Compound & Symmetry & Case & Functional & Result & measured \\
\hline
trigonal HfTiInN & No. 164 & - & r²SCAN & formation energy from the elements -1.16 eV atom⁻¹ & - \\
trigonal BaCd$_2$Sb$_2$ & No. 164 & - & QSGW & minimum vertical gap E$_g$,dir in qsGW 0.70 eV & - \\
trigonal VRh$_2$B$_2$ & No. 144 & - & r²SCAN & mass per unit volume 8.78 g/cc; formation energy ΔE$_{cp}$ relative to the most competing phases 90 meV atom⁻¹; energy of cohesion 6.08 eV atom⁻¹; DOS(E$_F$) 0.40 per eV per atom & - \\
orthorhombic PtSnSe & No. 29 & - & r²SCAN & optical dielectric constant 20.47; lowest optical phonon frequency ω$_{opt}$(Γ) 82 cm⁻¹; highest zone-centre vibrational frequency including the LO shift 218 cm⁻¹ & - \\
rhombohedral TlBiSe$_2$ & No. 166 & - & r2SCAN, of the electrons alone & refr. index 3.963; optical anisotropy Δn 0.143 & - \\
cubic Li$_2$PdPb & No. 216 & - & phonons alone in r2SCAN, at 300 K & electron λ$_{mfp}$ (300 K, r2SCAN) 8.7 nm & - \\
tetragonal SrZnF$_4$ & No. 88 & temperature: 300 & Boltzmann equation in PET-MAD, on a structure that the potential relaxed and DFT didn't & relative coherence contribution to the lattice thermal conductivity at 300 K (BTE, machine-learned potential) 34 %; 4ph share of the total scattering rate of heat-carrying phonons at 300 K (phonon BTE with an ML potential) 19 %; mean free path above which phonons carry half of the heat at 300 K (Boltzmann transport, machine-learned potential) 2.7 nm & - \\
LiZrNSe & Pmmn & - & HSE & computed E$_g$^dir 2.20 eV & - \\
orthorhombic LiInS$_2$ & No. 26 & - & r2SCAN with spin-orbit coupling & electronic band gap E$_g$ at the r²SCAN+SOC level 2.59 eV & LiInS2 (Pna21): band gap 3.56 eV (298 K) \\
cubic LuNiPb & No. 216 & - & linear response in PBEsol & electron-phonon coupling strength 0.57 & - \\
monoclinic AgAuO$_2$ & No. 12 & - & HSE & volume per atom 15.8 A^3/atom & - \\
monoclinic Ba$_3$CaMoO$_7$ & No. 10 & - & r²SCAN & volume per atom 16.0 A^3/atom & - \\
tetragonal BaCu$_2$P$_2$ & No. 139 & wavelength: 800, thickness: 10 & PBEsol, from the optical spectrum & plasma frequency of the conduction electrons 4.62 eV & - \\
orthorhombic PtPbBi & No. 69 & - & r2SCAN+rVV10 & net magnetic moment μ 0.00 μ_B/atom & - \\
trigonal LiBaPO$_4$ & No. 159 & - & r²SCAN & net magnetic moment μ 0.00 μ_B/atom & - \\
monoclinic MgWO$_4$ & No. 12 & - & r2SCAN+rVV10 & formation energy from the elements -2.63 eV atom⁻¹ & MgWO4 (monoclinic, P2/c): formation enthalpy -1535 kJ/mol (298 K) \\
hexagonal YAl$_2$ & No. 194 & wavelength: 633, thickness: 10 & GGA-PBEsol & chroma in the L*a*b* color space 2; solar absorptance of a flat surface 40 %; luminous transmittance in daylight (10 nm film) 17 %; width of the hyperbolic energy window 0.00 eV; reflectance contrast between polarisations at 633 nm 6 points; volume-normalized absorption cross-section of a small spherical particle in water, averaged over λ = 400–700 nm 10.5 μm² per μm³ & - \\
lautite (CuAsS) & No. 62 & - & r²SCAN & mass per unit volume 4.90 g/cc; formation energy ΔE$_{cp}$ relative to the most competing phases -13 meV atom⁻¹; energy of cohesion 3.48 eV atom⁻¹ & CuAsS (lautite, Pna21): density 4.878 g/cm³ (from X-ray cell) \\
CrB-type CaSi & No. 63 & - & r²SCAN & formation energy from the elements -0.61 eV atom⁻¹ & formation enthalpy -99.21 kJ/mol (powder, 298 K, Knudsen effusion mass spectrometry and microbalance) \\
rhombohedral InNbO$_3$ & No. 160 & - & r²SCAN & formation energy from the elements -2.17 eV atom⁻¹ & - \\
CsCd4As2I3 & P42/mmc & - & r2SCAN+rVV10 & volume per atom 35.6 A^3/atom & - \\
D019 Ti3Ga & P63/mmc & - & isotropic Eliashberg theory in PBEsol & isotropic Eliashberg T$_c$ 0.0 K & - \\
rhombohedral NaBO$_2$ & No. 167 & - & HSE & computed E$_g$^dir 6.04 eV & - \\
rhombohedral Tl$_3$SbS$_3$ & No. 160 & - & r²SCAN & formation energy from the elements -0.38 eV atom⁻¹ & - \\